DFT results

CdPtF₆ (cadmium platinum fluoride) [R3̄, rhombohedral], on the lattice of ZnPtF6
functional: PW91
computed minimum direct band gap: 2.270 eV

germanium-IV
functional: DFT (PBEsol)
cell volume per atom: 21.0 Å3/atom
measured: Ge (Fd-3m): volume 22.64 Å³/atom (298 K, diffraction)

LaPb₂NbO₆ (lanthanum lead niobium oxide) [Amm2, orthorhombic], +1.5% biaxial strain in the (001) plane
functional: DFT (PBE)
length of lattice vector a: 8.166 Å
unit-cell parameter b: 6.674 Å
cell length c: 6.917 Å
mass per unit volume: 6.540 g/cm^3
average nearest-neighbor distance ⟨d_NN⟩: 2.090 Å
shortest O–neighbor distance in the first coordination shell: 1.821 Å

L10 iron palladium [P4/mmm, tetragonal], at 5 GPa
functional: DFT (PBEsol)
cell volume per atom: 12.8 Å3/atom

B2 TiRh
functional: DFT (PBE)
remark: doubtful
avg. Fermi velocity v_F: 3.105 10⁵ m/s

La₂ScTiO₆ (lanthanum scandium titanium oxide) [Fm3̄m, cubic]
functional: DFT (PBE)
remark: doubtful: it includes the strain energy of another functional's geometry
E_form: -3.21 eV per atom

TaMoW2 [Pmmm]
functional: rSCAN
density of states N(E) averaged over approximately E_F ± 0.2 eV: 0.384 states/eV per atom
avg. Fermi velocity v_F: 7.681 10⁵ m/s

hafnium silicate (HfSiO₄) [Cmmm, orthorhombic]
functional: PBE0@PBE
computed minimum direct band gap: 4.542 eV

NaCdP [P63mc]
functional: PET-MAD-S 1.6 (machine-learned potential)
remark: without LO-TO splitting
ω_max(Γ): 267 cm-1

NbCrN [P4/nmm]
functional: PET-MAD-S 1.6 (machine-learned potential)
remark: without LO-TO splitting
ω_max(Γ): 623 cm-1

bcc Fe [Im-3m], -3.6% uniaxial strain along [001]
functional: CHGNet 0.3.0 (machine-learned potential)
E_strained − E_unstrained: 0.545 meV per atom
uniaxial stress (tension positive): -0.586 GPa

ReTe2, sheet
functional: DFT (PBEsol)
average nearest-neighbor distance ⟨d_NN⟩: 2.676 Å
height difference Δz between the highest and lowest atoms: 3.295 Å
length of lattice vector a: 3.653 Å
average of the 6 shortest interatomic distances from the Re site: 2.676 Å